First-principles data

## trigonal Nb5WC2N4 [No. 156], neutral carbon monovacancy (next to 6 Nb), 48 atoms per supercell
r²SCAN+D3(BJ)-ATM results
density of states N(E) averaged over approximately E_F ± 0.4 eV: 0.245 states/eV per atom

## orthorhombic MnNiGe [Pnma], neutral Mn vacancy, 24-atom cell
HSE06 results
density of states N(E) averaged over approximately E_F ± 0.4 eV: 0.369 states/eV per atom
spin polarisation of the electronic states near the Fermi level: -14.37 %
total spin moment per cell: 25.84 μB
largest on-site spin moment: 4.078 μB

## hexagonal Zr5Pb3Sb [No. 193]
r²SCAN+rVV10 results
density of states N(E) averaged over approximately E_F ± 0.4 eV: 0.458 states/eV per atom

## rhombohedral Ba2CaBiO6 [No. 148], cadmium substitutional on calcium, on 1 of 4 sublattice sites
r2SCAN results
density of states N(E) averaged over approximately E_F ± 0.4 eV: 0.824 states/eV per atom

## monoclinic TiSnTaS6 [No. 8]
r2SCAN results
density of states N(E) averaged over approximately E_F ± 0.4 eV: 0.324 states/eV per atom

## tetragonal V2PdCu [No. 123], neutral vanadium monovacancy, 32 atoms per supercell
PBEsol results
density of states N(E) averaged over approximately E_F ± 0.4 eV: 1.008 states/eV per atom

## hexagonal MnCoGe [No. 194]
HSE06 results
density of states N(E) averaged over approximately E_F ± 0.4 eV: 0.239 states/eV per atom
spin polarisation of the electronic states near the Fermi level: -2.92 %
largest on-site spin moment: 3.768 μB
measured: ordered moment = 2.4 μB (hexagonal Ni2In-type, for Mn, NMR)

## rhombohedral ordered Ta0.875Nb0.125C [No. 166], chlorine substitutional on carbon (site 1 of 4), dopant: Cl, 4.17%
r²SCAN+SOC results
density of states N(E) averaged over approximately E_F ± 0.4 eV: 0.306 states/eV per atom

## BaOsO3 [Pm-3m]
PBEsol results
density of states N(E) averaged over approximately E_F ± 0.4 eV: 0.639 states/eV per atom
spin polarisation of the electronic states near the Fermi level: -1.60 %
largest on-site spin moment: 0.288 μB

## tetragonal SrYGa [No. 129], neutral hydrogen interstitial, 24 atoms per supercell
TASK results
remark: doubtful: the cells may differ in a second way, such as a distortion that only some of them made, so their differences needn't come from the stated change
density of states N(E) averaged over approximately E_F ± 0.4 eV: 0.245 states/eV per atom

## rhombohedral Ba6PdN [No. 148], arsenic substitutional on nitrogen, on 1 of 4 sublattice sites
PBEsol results
density of states N(E) averaged over approximately E_F ± 0.4 eV: 1.063 states/eV per atom

## tetragonal MnPt5P [No. 123], neutral phosphorus interstitial, 28 atoms per supercell
AM05 results
density of states N(E) averaged over approximately E_F ± 0.4 eV: 0.397 states/eV per atom
spin polarisation of the electronic states near the Fermi level: 11.67 %
total spin moment per cell: 17.47 μB
largest on-site spin moment: 3.853 μB

## Hf2SnS5Te [P3m1], neutral S vacancy (site 3 of 5), 36-atom cell
rVV10 results
density of states N(E) averaged over approximately E_F ± 0.4 eV: 0.302 states/eV per atom

## cubic ScHfPtPd [No. 216], neutral scandium-on-hafnium antisite, 32 atoms per supercell
HSE06 results
density of states N(E) averaged over approximately E_F ± 0.4 eV: 0.554 states/eV per atom

## CrCo8 [I4/mmm], Fe substituting for Co (next to 11 Co and 1 Cr), 1 in 24
r2SCAN results
remark: doubtful: the cells may be in different spin or electronic states, so their differences needn't come from the stated change
density of states N(E) averaged over approximately E_F ± 0.4 eV: 0.946 states/eV per atom
spin polarisation of the electronic states near the Fermi level: -16.89 %
total spin moment per cell: 51.43 μB
largest on-site spin moment: 2.903 μB

## trigonal IrSn [No. 164], lead substitutional on iridium, on 1 of 18 sublattice sites
r²SCAN+SOC results
density of states N(E) averaged over approximately E_F ± 0.4 eV: 0.442 states/eV per atom

## Sr2Au4Al3Ge [P-4m2], neutral Al vacancy (4-fold site), 40-atom cell
r²SCAN+SOC results
density of states N(E) averaged over approximately E_F ± 0.4 eV: 0.388 states/eV per atom

## orthorhombic Nb3MoN4 [No. 38], carbon substitutional on nitrogen (next to 1 Mo and 5 Nb), dopant: C, 12.5%
AM05 results
density of states N(E) averaged over approximately E_F ± 0.4 eV: 0.157 states/eV per atom

## CuCoAl [P-62m]
r2SCAN results
density of states N(E) averaged over approximately E_F ± 0.4 eV: 0.479 states/eV per atom
spin polarisation of the electronic states near the Fermi level: -18.34 %
largest on-site spin moment: 1.509 μB

## CrMn2C [Cmcm], neutral Mn vacancy, 24-atom cell
r2SCAN results
density of states N(E) averaged over approximately E_F ± 0.4 eV: 0.925 states/eV per atom

## Zn2PbSnTe4 [P2/m]
r2SCAN results
density of states N(E) averaged over approximately E_F ± 0.4 eV: 0.219 states/eV per atom

## PdNi3GeSi [P3m1], Au substituting for Pd, 1 in 6
HSE06 results
density of states N(E) averaged over approximately E_F ± 0.4 eV: 0.315 states/eV per atom

## rhombohedral NiCu3 [No. 166]
GAM results
density of states N(E) averaged over approximately E_F ± 0.4 eV: 0.714 states/eV per atom

## orthorhombic Y4CoCu3 [No. 25], palladium substitutional on copper (site 3 of 3), on 1 of 12 sublattice sites
SG4 results
density of states N(E) averaged over approximately E_F ± 0.4 eV: 0.841 states/eV per atom

## tetragonal Y2Ir3PtSi4 [No. 115], neutral iridium monovacancy (4-fold site), 30 atoms per supercell
r2SCAN results
density of states N(E) averaged over approximately E_F ± 0.4 eV: 0.426 states/eV per atom

## orthorhombic HfTi5In6 [No. 71], neutral indium monovacancy (next to 1 Hf, 4 In and 7 Ti), 36 atoms per supercell
HSE06 results
density of states N(E) averaged over approximately E_F ± 0.4 eV: 0.558 states/eV per atom

## hexagonal V4SnC2Se [No. 187], phosphorus substitutional on carbon, on 1 of 8 sublattice sites
LDA results
density of states N(E) averaged over approximately E_F ± 0.4 eV: 0.762 states/eV per atom

## SnCoGe [F-43m], Pb substituting for Ge, 1 in 8
HSE06 results
density of states N(E) averaged over approximately E_F ± 0.4 eV: 0.398 states/eV per atom

## tetragonal Cu2Sn [No. 129], germanium substitutional on tin, on 1 of 8 sublattice sites
r2SCAN results
density of states N(E) averaged over approximately E_F ± 0.4 eV: 0.306 states/eV per atom

## monoclinic Y4SnPTe2 [No. 10], neutral phosphorus-on-tellurium antisite (site 2 of 2), 32 atoms per supercell
LDA results
density of states N(E) averaged over approximately E_F ± 0.4 eV: 0.305 states/eV per atom

## tetragonal Hf5Te4 [No. 87], molybdenum substitutional on hafnium (12-fold site), dopant: Mo, 6.67%
PBEsol results
density of states N(E) averaged over approximately E_F ± 0.4 eV: 0.494 states/eV per atom

## half-Heusler MgPtSn, neutral tin monovacancy, 24 atoms per supercell
PBEsol results
remark: doubtful
density of states N(E) averaged over approximately E_F ± 0.4 eV: 0.465 states/eV per atom